Computed values

- ScNiGe (Pnma), (010) facet, thickness t = 4.0 Å: r2SCAN meta-GGA IP 4.10 eV
- HgF2 (Fm-3m), (110) surface, 3.9 Å film: vdW-DF IP 7.84 eV
- zinc-blende BePo (F-43m), (110) facet, thickness t = 10.3 Å: TASK IP 4.96 eV
- RbK3Na2As2 (P3m1), (11-20) facet, thickness t = 13.3 Å: HISS IP 2.94 eV
- BiGaSe3 (P21/m), (110) surface, 13.9 Å film: DFT-LDA IP 5.74 eV
- CdZn4S3Te2 (Imm2), (010) facet, thickness t = 8.1 Å: r²SCAN+D3(BJ) IP 5.09 eV
- CsKNa2Te2 (P-3m1), (10-10) facet, thickness t = 13.9 Å: MS-PBEl IP 3.97 eV
- Ag3AuS2 (Ibam), (010) facet, thickness t = 19.0 Å: HSE06 hybrid DFT IP 5.16 eV
- ScGeSe (P4/nmm), (100) facet, thickness t = 7.3 Å: r2SCAN meta-GGA IP 5.24 eV
- ZrPt2S2Se4 (Cm), sheet, 4 layers: rVV10 (remark: doubtful) IP 5.66 eV
- SrGeOSe2 (P2_12_12_1), (100) facet, thickness t = 7.0 Å: HISS IP 6.40 eV
- LiPoO2Br (P21/m), (010) surface, 6.1 Å film: DFT (PBEsol) IP 6.09 eV
- KRuO3 (P2_1/c), (010) facet, thickness t = 8.2 Å: r²SCAN+D3(BJ)-ATM IP 4.39 eV
- Pb2SnS2Se (P-3m1), (11-20) facet, thickness t = 8.4 Å: DFT-LDA IP 4.69 eV
- NaGdSe2 (R-3m), (11-20) facet, thickness t = 8.3 Å: HSEsol IP 5.33 eV
- HCdOF (Pmn2_1), (100) facet, thickness t = 12.1 Å: vdW-DF3-opt2 IP 6.61 eV
- orthorhombic LaTaO4, (110) facet, thickness t = 3.8 Å: HSE06 hybrid DFT IP 6.87 eV
- CdTe (Pnma), (110) surface, 7.9 Å film: r2SCAN meta-GGA IP 5.42 eV [experiment: CdTe (F-43m): ionisation energy 5.78 eV ((110) face)]
- Ra2TeF2 (I4/mmm), (101) facet, thickness t = 8.5 Å: LAK IP 2.72 eV
- GeSiC (I4_1md), (110) facet, thickness t = 4.7 Å: mBEEF IP 4.09 eV
- Pt3PdS8 (R-3m), two-dimensional crystal, layer number N = 1: rev-vdW-DF2 IP 6.52 eV
- BeZnTe2 (I-42d), (110) facet, thickness t = 10.3 Å: r²SCAN+SOC IP 5.34 eV
- Mg2Cd3Te5 (C2), (100) facet, thickness t = 15.3 Å: HSE03 IP 5.63 eV
- K2Cd3SnP4 (Cm), (010) facet, thickness t = 8.6 Å: HISS IP 4.74 eV